Computed values

Crystal  Space group  System  Functional  Remark  Total (electronic + ionic) dielectric constant  lab value
indium lutetium aluminum sulfide In₂LuAlS₆  No. 146  -  DFT-r2SCAN  -  17.8  -
Zn₂Si₂PSb₃  No. 5  -  DFT-PBEsol  doubtful  17.1  -
Sr2ZrTiO6  C2/m  +0.8% biaxial strain in the (001) plane  r2SCAN+D3(BJ)-ATM  -  80.3  -
aluminium arsenide (AlAs)  -  +3% uniaxial strain along [110]  DFT-r2SCAN  -  10.4  unstrained AlAs (F-43m): static permittivity = 10.06 (300 K)
K2SBr6  Fm-3m  -  DFT-PBEsol  -  12.7  -
KY2NbO6  C2/m  -  DFT-PBEsol  -  14.9  -
RaSr2Se3  P-3m1  -1% biaxial strain in the (11-20) plane  DFT-r2SCAN  -  11.0  -
Zr₂Rh₂AsP  No. 115  -  r2SCAN+D3(BJ)-ATM  -  20.9  -
KBrCl₂  No. 166  -  DFT-PBEsol  -  13.9  -
disodium peroxide (NaO)  No. 187  -  DFT-r2SCAN  -  6.3  -
CaMg2PAs  P3m1  -  DFT-PBEsol  -  15.3  -
pyrochlore lutetium hafnate  No. 227  -  r2SCAN+D3(BJ)-ATM  -  51.2  -
barium magnesium oxide BaMg₂O₃  No. 71  at 4 GPa  DFT-PBEsol  -  15.2  -
strontium cadmium oxide SrCdO₂  No. 62  -  r2SCAN+D3(BJ)-ATM  doubtful  14.3  -
cubic trihafnium tetranitride  -  -3% uniaxial strain along [110]  DFT-PBEsol  doubtful  35.0  Hf3N4 (amorphous): static permittivity = 30 (film, grown by atomic layer deposition)
Gd2S3-type scandium sesquioxide  -  -  DFT-PBEsol  -  29.1  Sc2O3 (Ia-3): static permittivity = 14